Computed values

We ran r2SCAN+U on CsMo3O8 [P-3m1] and found that its mean atomic volume is 19.8 Å3/atom.
When GeTa2O6 [Cc] is calculated with PBE, the mean atomic volume is 13.1 Å3/atom.
When VO2(B) is calculated with r2SCAN+U, the mean atomic volume is 11.4 Å3/atom. Experimentally, it has a volume of 11.42 Å³/atom (diffraction).
When ThHfSe4 [P2/c] is calculated with r2SCAN+rVV10, the mean atomic volume is 29.2 Å3/atom.
When TlYSn2S4 [R3m] is calculated with r2SCAN, the mean atomic volume is 26.1 Å3/atom.
We ran r2SCAN+D4 on CuCd(OH)4 [Pm] and found that its mean atomic volume is 9.2 Å3/atom.
We ran r2SCAN on LaGd7Be4O16 [P1] and found that its mean atomic volume is 11.6 Å3/atom.
We ran r2SCAN on Hf6Rh3Au4Sn7 [R3] and found that its mean atomic volume is 22.5 Å3/atom.
When Cs2RbAg3Bi2 [R-3m] is calculated with r2SCAN+rVV10, the mean atomic volume is 36.6 Å3/atom.
When Sr2Fe4O7N [Cc] is calculated with r2SCAN, the mean atomic volume is 14.0 Å3/atom.
When Cu2MgSiS4 [I-4] is calculated with r2SCAN, the mean atomic volume is 18.6 Å3/atom. Experiment gives Cu2MgSiS4 (Pmn21) a volume of 18.83 Å³/atom (293 K, diffraction).
When AlSbO4 [Pnc2] is calculated with r2SCAN, the mean atomic volume is 10.1 Å3/atom.
We ran r2SCAN on Ta4V2Ni3Si3 [Amm2] and found that its mean atomic volume is 13.5 Å3/atom.
We ran r2SCAN on ZrTiNi2Sn2 [R3m] and found that its mean atomic volume is 18.1 Å3/atom.
We ran r2SCAN on W2ReB2 [P4/mbm] (spin polarization neglected) and found that its mean atomic volume is 11.2 Å3/atom.
We ran r2SCAN+U on HgNiF5 [C2/m] and found that its mean atomic volume is 12.3 Å3/atom.